Computed values

tungsten molybdenum chromium nitride (W2MoCrN4) (P-3m1) by vdW-DF-cx (remark: doubtful) => electronic DOS in a window of about ±0.4 eV centered on the Fermi energy 0.501 states/eV per atom
Ta3CN2 (Amm2), Bi_Ta defect (3-fold site), 5.56% Bi doping by PBEsol => electronic DOS in a window of about ±0.4 eV centered on the Fermi energy 0.282 states/eV per atom
CuAlSiSe4 (C2), Ag_Cu defect, site fraction 1/6 by AM05 (remark: doubtful) => electronic DOS in a window of about ±0.4 eV centered on the Fermi energy 0.290 states/eV per atom
C15 ScNi2 by r2SCAN => electronic DOS in a window of about ±0.4 eV centered on the Fermi energy 0.766 states/eV per atom
titanium tantalum silicide (TiTaSi4) (Amm2), V_Ti^{×} defect, periodic cell with 30 atoms by LDA => electronic DOS in a window of about ±0.4 eV centered on the Fermi energy 0.342 states/eV per atom
calcium titanium ruthenium oxide (Ca2TiRuO6) (P4/mmm) by PBEsol => electronic DOS in a window of about ±0.4 eV centered on the Fermi energy 0.334 states/eV per atom, spin polarization around the Fermi energy -1.60 %, maximum spin magnetic moment on a single atom 0.079 Bohr magnetons
cobalt nickel silicide (CoNiSi4) (P4/mmm) by PBEsol (remark: doubtful) => electronic DOS in a window of about ±0.4 eV centered on the Fermi energy 0.225 states/eV per atom
Hf3Ti2N5 (C2/m), C substituting for N (site 1 of 3), 1 in 15 by PBE => electronic DOS in a window of about ±0.4 eV centered on the Fermi energy 0.370 states/eV per atom
ordered Ge0.5Si4.5C (P3m1), As_Si defect (site 2 of 9), 11.1% As doping by r2SCAN => electronic DOS in a window of about ±0.4 eV centered on the Fermi energy 0.200 states/eV per atom
zirconium tungsten carbide (Zr2W2C3) (R3m) by r2SCAN => electronic DOS in a window of about ±0.4 eV centered on the Fermi energy 0.360 states/eV per atom
Co3S4 (I41/amd), Ga substituting for Co (4-fold site), 1 in 12 by PBE => electronic DOS in a window of about ±0.4 eV centered on the Fermi energy 0.592 states/eV per atom, spin polarization around the Fermi energy -9.91 %, total spin moment m_s of the cell 1.465 Bohr magnetons, maximum spin magnetic moment on a single atom 0.730 Bohr magnetons
WRe (Cmmm), Mn substituting for W, 25% Mn by PBE => electronic DOS in a window of about ±0.4 eV centered on the Fermi energy 0.824 states/eV per atom, spin polarization around the Fermi energy 8.54 %, total spin moment m_s of the cell 2.588 Bohr magnetons, maximum spin magnetic moment on a single atom 2.534 Bohr magnetons
tin (Sn) (P63/mmc) by PBEsol => electronic DOS in a window of about ±0.4 eV centered on the Fermi energy 0.100 states/eV per atom
Sr4Bi3 (I-43d), neutral Sr vacancy, 28-atom cell by BLYP (remark: doubtful) => electronic DOS in a window of about ±0.4 eV centered on the Fermi energy 0.747 states/eV per atom
hafnium zirconium niobium nitride (HfZrNbN3) (I4mm), Nb_Hf^{×} defect, periodic cell with 30 atoms by PBE => electronic DOS in a window of about ±0.4 eV centered on the Fermi energy 0.326 states/eV per atom
ordered Hf0.25Ti0.75N (Cmmm), O_N defect (next to 1 Hf and 5 Ti), 12.5% O doping by PBEsol => electronic DOS in a window of about ±0.4 eV centered on the Fermi energy 0.366 states/eV per atom
Tl-Ga-Al compound TlGa3Al4 (R-3m) by PBE => electronic DOS in a window of about ±0.4 eV centered on the Fermi energy 0.419 states/eV per atom
zirconium titanium nitride (Zr4Ti4N5) (P-4m2), C_N defect (next to 2 Ti and 4 Zr), 10% C doping by PBEsol => electronic DOS in a window of about ±0.4 eV centered on the Fermi energy 0.572 states/eV per atom
Au-Cu-Sn-Bi compound Au3Cu3Sn5Bi (P3m1) by rSCAN => electronic DOS in a window of about ±0.4 eV centered on the Fermi energy 0.347 states/eV per atom
IrO2 (P42/mnm), neutral O vacancy, 24-atom cell by PBEsol => electronic DOS in a window of about ±0.4 eV centered on the Fermi energy 0.477 states/eV per atom
ThCr2B6 (Immm), F substituting for B (site 2 of 2), 16.7% F by PBEsol => electronic DOS in a window of about ±0.4 eV centered on the Fermi energy 0.481 states/eV per atom, spin polarization around the Fermi energy 7.03 %, total spin moment m_s of the cell 1.389 Bohr magnetons
MAX-phase Mo2GaC by PBE => electronic DOS in a window of about ±0.4 eV centered on the Fermi energy 0.597 states/eV per atom
C14 zirconium dialuminide, V_Al^{×} defect (site 2 of 2), periodic cell with 36 atoms by optB88-vdW => electronic DOS in a window of about ±0.4 eV centered on the Fermi energy 0.524 states/eV per atom
NiPt3Si4 (I4mm), neutral Pt vacancy (10-fold site), 32-atom cell by r2SCAN => electronic DOS in a window of about ±0.4 eV centered on the Fermi energy 0.277 states/eV per atom
niobium iron silicide (Nb4FeSi) (P4/mcc) by r2SCAN => electronic DOS in a window of about ±0.4 eV centered on the Fermi energy 0.939 states/eV per atom
ordered W0.5Mo0.5GeSi (P4mm), Re_W defect, site fraction 1/4 by LAK => electronic DOS in a window of about ±0.4 eV centered on the Fermi energy 0.145 states/eV per atom
copper tin molybdenum sulfide (Cu2SnMoS6) (R3), Mo_Cu^{×} defect (3-fold site), periodic cell with 30 atoms by PBE => electronic DOS in a window of about ±0.4 eV centered on the Fermi energy 0.449 states/eV per atom
lanthanum ruthenium arsenide (LaRu2As2) (I4/mmm), V_La^{×} defect, periodic cell with 25 atoms by r2SCAN => electronic DOS in a window of about ±0.4 eV centered on the Fermi energy 0.445 states/eV per atom
cobalt (Co) (Fm-3m) by revPBE => electronic DOS in a window of about ±0.4 eV centered on the Fermi energy 1.131 states/eV per atom, spin polarization around the Fermi energy -63.33 %, maximum spin magnetic moment on a single atom 1.635 Bohr magnetons [expt.: Co (cubic close-packed (fcc), nanocrystalline, Fm-3m): ordered moment 1.8 μB (film, 21.6 nm, for Co, 300 K, SQUID magnetometry)]
ordered HfTe0.5Se1.5 (P-3m1), Nb_Hf defect (next to 4 Se and 2 Te), 12.5% Nb doping by rev-vdW-DF2 => electronic DOS in a window of about ±0.4 eV centered on the Fermi energy 0.221 states/eV per atom
CsCl-type SiRu (Pm-3m), Hf_Si defect, site fraction 1/16 by PW91 => electronic DOS in a window of about ±0.4 eV centered on the Fermi energy 0.177 states/eV per atom
barium platinum silicide (BaPtSi3) (I4mm), C_i^{×} defect, periodic cell with 25 atoms by optB88-vdW => electronic DOS in a window of about ±0.4 eV centered on the Fermi energy 0.329 states/eV per atom